Computed values

MS-B86bl run on Fe4Co3, (001)-oriented slab, ~10 Å slab cut parallel to {100} of the cubic parent structure, with Ru occupying the outermost Fe sites finished: density of states within about 0.2 eV of the Fermi level = 0.868 states/eV per atom, spin polarisation near the Fermi level = 4.39 %, largest spin moment on one atom = 2.916 μB
MS1 run on BaI4 (P-1), (100) surface, 23.0 Å film finished: theoretical band gap = 1.85 eV
DFT-r2SCAN run on Nb2Ru3Ni3Al4 (P1) finished: lattice constant a = 3.036 Å, lattice constant b = 6.707 Å, lattice constant c = 8.464 Å
DFT-HSE06 run on Y2NiGe3 (P6/mmm), Zn_{Ni}, 1 out of 4 (remark: doubtful) finished: substitution energy = 1.37 eV
WC run on Ca4MgNbO6 (C2/m) (remark: doubtful: it includes the strain energy of another functional's geometry) finished: energy of mixing from Mg5NbO6 and Ca5NbO6 in the C2/m structure = 24.56 meV/atom
DFT-HSE06 run on Co2B (I4/mmm) finished: volume = 9.6 Å³ per atom; vs lab value: Co2B (I4/mcm): volume = 8.85 Å³/atom (diffraction)
rSCAN run on SnPtS2Se2 (C2/m), sheet, 2 layers finished: electron affinity = 5.05 eV
DFT-r2SCAN run on PdAgS4 (P2/c) finished: lattice constant a = 7.899 Å, lattice constant b = 4.053 Å, lattice constant c = 8.609 Å
DFT-HSE06 run on BN (F-43m), Co_{B}, 1 out of 27 finished: theoretical gap between filled and empty levels = 0.000 eV, net spin moment of the cell = 2 μB, largest spin moment on one atom = 1.850 μB
DFT-r2SCAN run on Ba3Sc2ZrO9 (P-3m1) finished: density of states within about 0.4 eV of the Fermi level = 0.802 states/eV per atom
DFT-HSE06 run on VGa2Al8 (P-1), (001)-oriented surface, 13.9 Å slab finished: theoretical band gap = 0.00 eV
mBEEF run on CuPd5AuSn (Amm2) finished: density of states within about 0.4 eV of the Fermi level = 0.467 states/eV per atom
r2SCAN+rVV10 run on Mo2CoB2 (Immm), (100)-oriented surface, 7.9 Å slab (remark: doubtful: the cells may differ in a second way, such as a distortion that only some of them made, so their differences needn't come from the stated change) finished: density of states within about 0.2 eV of the Fermi level = 0.668 states/eV per atom
DFT-HSE06 run on body-centered cubic V, Sc_{V}, 1 out of 32 finished: substitution energy = 1.26 eV
HSEsol+SOC run on AuInSn (F-43m) finished: theoretical band gap = 0.00 eV
DFT-r2SCAN run on Ba2AuN2 (C2/c), (010)-oriented surface, 4.3 Å slab finished: surface energy = 0.56 J/m²